MnNi3 (Pm-3m): theory against experiment

Band gap. Measurements give 0 eV (ordered fcc, metallic, no gap). Calculations give 0.00 eV with LAK.

Lattice constant a. Experiment gives 3.593 Å (L1_2), 3.59 Å (295 K) and 3.58 Å (cP4). Calculations give 3.456 Å with DFT-LDA.

Volume. Experiment gives 11.60 Å³/atom (diffraction). Calculations give 11.2 Å³/atom with optB88-vdW, 10.32 Å³/atom with DFT-LDA and 11.44 Å³/atom with MACE-MPA-0 (machine-learned potential).